wurtzite AlSb (space group #186) by vdW-DF-cx -> volume 29.5 Å^3/atom [measured: AlSb (F-43m): volume = 28.86 Å³/atom (diffraction)]
cubic CMn₃Zn (space group #221) by DFT (PBEsol) -> volume 10.9 Å^3/atom
rhombohedral ordered GeS₀.₅Se₀.₅ (space group #166) by r2SCAN+rVV10 -> volume 20.6 Å^3/atom
hexagonal Co₉Mo (space group #187), -0.8% biaxial strain in the (0001) plane by EAM (force field) -> volume 11.6 Å^3/atom
Zr2Nb2MoC5 (space group R-3m) by DFT (PBEsol) -> volume 11.5 Å^3/atom
orthorhombic Mo₃N₂Ti (space group #44), +1% biaxial strain in the (001) plane by PET-MAD-S 1.6 (machine-learned potential) -> volume 12.0 Å^3/atom
gamma-TiCu (space group P4/nmm), at 4 GPa by DFT (PBE) -> volume 14.0 Å^3/atom [measured: TiCu (P4/nmm) at ambient pressure: volume = 14.22 Å³/atom (diffraction)]
VAl (space group P-6m2), +1.5% biaxial strain in the (0001) plane by DFT (PBEsol) -> volume 14.5 Å^3/atom
hexagonal MgNaP (space group #186) by DFT-LDA -> volume 23.5 Å^3/atom
half-Heusler BiPtY, +1.6% uniaxial strain along [001] by MACE-MPA-0+D3(BJ) (machine-learned potential) -> volume 24.7 Å^3/atom
cubic perovskite CaCl₃Cs (space group #221) by MACE-MPA-0 (machine-learned potential) -> volume 32.8 Å^3/atom
trigonal CaCd₂P₂ (space group #164), +2% biaxial strain in the (0001) plane by DFT (PBEsol) -> volume 22.3 Å^3/atom [measured: unstrained CaCd2P2 (P-3m1): volume = 22.28 Å³/atom (diffraction)]
orthorhombic FNV (space group #65) by MACE-MPA-0 (machine-learned potential) (remark: not the ground state) -> volume 11.2 Å^3/atom
tetragonal FeNbO₆Pb₂ (space group #123), -0.5% biaxial strain in the (100) plane by DFT (PBE) -> volume 13.0 Å^3/atom
WMoS2Se2 (space group P-3m1), +0.5% uniaxial strain along [1-100] by PBE+D3(BJ) -> volume 18.6 Å^3/atom
tetragonal ordered Ga₀.₈Al₀.₂N (space group #119), -1.5% biaxial strain in the (100) plane by DFT (PBEsol) -> volume 11.1 Å^3/atom
rhombohedral Ag₂PSe (space group #166) by PET-OMat-S (machine-learned potential) -> volume 19.3 Å^3/atom
Ti3Ni3Al2 (space group Pm), +1% uniaxial strain along [001] by DFT (PBEsol) -> volume 13.3 Å^3/atom
rhombohedral CuI₄Na₃ (space group #166) by MACE-MPA-0 (machine-learned potential) -> volume 31.4 Å^3/atom
trigonal MgO₃Zn₂ (space group #156) by DFT (PBEsol) -> volume 11.9 Å^3/atom
Nb by PET-OMat-S (machine-learned potential) -> volume 18.3 Å^3/atom [measured: volume = 17.98 Å³/atom (diffraction)]
monoclinic BiGe₂SbTe₅ (space group #8), +2% biaxial strain in the (010) plane by CHGNet 0.3.0 (machine-learned potential) -> volume 32.9 Å^3/atom
rhombohedral MoNW (space group #160), at 6 GPa by DFT (r2SCAN) -> volume 11.9 Å^3/atom
monoclinic ordered Ga₀.₅Al₀.₅N (space group #8) by DFT (PBEsol) -> volume 10.9 Å^3/atom
trigonal AgIn (space group #156), +0.8% biaxial strain in the (0001) plane by DFT (r2SCAN) -> volume 21.1 Å^3/atom
orthorhombic HfO₆Si₂ (space group #21) by DFT (PBEsol) -> volume 17.0 Å^3/atom
HfTiO4 (space group I-4m2), +0.8% biaxial strain in the (001) plane by DFT (r2SCAN) -> volume 12.8 Å^3/atom
monoclinic ordered WS₀.₇₅Se₁.₂₅ (space group #8) by PBE+D3(BJ) -> volume 18.9 Å^3/atom
InHF2 (space group P4/mmm), -1.5% biaxial strain in the (001) plane by DFT (PBE) -> volume 16.3 Å^3/atom
GeSiO4 (space group P63mc) by DFT (r2SCAN) -> volume 18.7 Å^3/atom
CuIrAl (space group Pmmm) by PET-OMat-S (machine-learned potential) -> volume 16.5 Å^3/atom
monoclinic BaClGe₂Hf (space group #9), +1.2% uniaxial strain along [100] by DFT (PBEsol) -> volume 25.9 Å^3/atom